| compound | space group | measured | method | remark | result |
|---|---|---|---|---|---|
| Sn₃Ca₂Ba₂O₁₀ | Cmce | - | DFT-HSE06 | - | theoretical least direct gap 3.31 eV; theoretical band gap with spin-orbit coupling 3.28 eV |
| Sb2O3(SO4)2 | R32 | - | DFT-HSE06 | - | theoretical least direct gap 4.18 eV; theoretical band gap with spin-orbit coupling 4.15 eV |
| RhNbO4 | Pna21 | - | HSEsol | - | theoretical least direct gap 2.85 eV; theoretical band gap with spin-orbit coupling 2.71 eV; density 6.77 g/cm³; energy above competing phases 33 meV/atom |
| TiCoNaO₄ | Pmmn | - | DFT-HSE06 | - | theoretical least direct gap 3.75 eV |
| K₂C₆ON₈ | Fddd | - | DFT-HSE06 | - | theoretical least direct gap 3.37 eV |
| Ag2Au4In3Ga3O12 | C2/m | - | DFT-HSE06 | - | theoretical least direct gap 1.35 eV; theoretical band gap with spin-orbit coupling 1.25 eV; density 9.04 g/cm³; energy above competing phases 54 meV/atom |
| Ce2Gd4NiO12 | P-1 | - | DFT-HSE06 | - | theoretical least direct gap 2.87 eV |
| Ta₂Zr₄BeBr₁₂ | P1̄ | - | DFT-HSE06 | - | theoretical least direct gap 1.05 eV |
| double perovskite BiNdSr₂O₆ | - | - | DFT-HSE06 | 4f levels left out | theoretical least direct gap 3.89 eV |
| Ga₄BaSe₇ | Pmn2₁ | Ga4BaSe7 (Pc): band gap 2.73 eV, band gap 2.91 eV (80 K) | DFT-HSE06 | - | theoretical least direct gap 2.70 eV; theoretical band gap with spin-orbit coupling 2.63 eV |
| NbCsF₆ | R3̄ | - | DFT-HSE06 | - | theoretical least direct gap 7.71 eV |
| Rh₄Sc₃YTe₄ | P4̄3m | - | DFT-HSE06 | - | theoretical least direct gap 1.04 eV; theoretical band gap with spin-orbit coupling 0.95 eV |
| CdMg₂S₃ | P3m1 | - | DFT-HSE06 | - | theoretical least direct gap 2.87 eV |
| andalusite (Al₂SiO₅) | - | band gap 9.2 eV (andalusite, 300 K, normal-incidence specular reflectance), density 3.2 g/cm³ (andalusite, 293 K) | DFT-HSE06 | - | theoretical least direct gap 6.86 eV; density 3.15 g/cm³; energy above competing phases -3 meV/atom |
| BaVO₅SeF | Pbca | - | DFT-HSE06 | - | theoretical least direct gap 4.57 eV |
| BeGeAs₂ | Pca2₁ | - | DFT-r2SCAN | - | theoretical least direct gap 0.89 eV |
| AlGeTe | P3̄m1 | - | DFT-HSE06 | - | theoretical least direct gap 1.54 eV |
| Be₄MgSe₂S₃ | Imm2 | - | DFT-HSE06 | - | theoretical least direct gap 3.56 eV |
| ZrThO₄ | P2₁ | - | DFT-HSE06 | - | theoretical least direct gap 5.80 eV |
| Cs₂LiFeAs₂O₈ | Pc | - | r2SCAN+U | - | theoretical least direct gap 2.92 eV; theoretical band gap with spin-orbit coupling 2.91 eV |
| ordered MgSe₀.₂S₀.₈ | R3m | - | HSE06+D3 | - | theoretical least direct gap 4.16 eV; theoretical band gap with spin-orbit coupling 3.34 eV |
| orthorhombic Bi₂SiO₅ | Cmc2₁ | - | DFT-HSE06 | - | theoretical least direct gap 4.06 eV; theoretical band gap with spin-orbit coupling 3.73 eV; density 7.74 g/cm³; energy above competing phases 22 meV/atom |
| Ca₂TlLiO₄ | I4/mmm | - | DFT-HSE06 | - | theoretical least direct gap 1.11 eV; theoretical band gap with spin-orbit coupling 0.61 eV |
| Ag2In2SF6 | Fd-3m | - | DFT-HSE06 | - | theoretical least direct gap 0.97 eV; theoretical band gap with spin-orbit coupling 0.88 eV |